We ran DFT-r2SCAN on Cr2P2O7 in P21/c and found that its mean atomic volume is 11.5 Å3/atom. When Cr2P2O7 (C2/c) is measured, the volume is 11.83 Å³/atom (140 K, diffraction).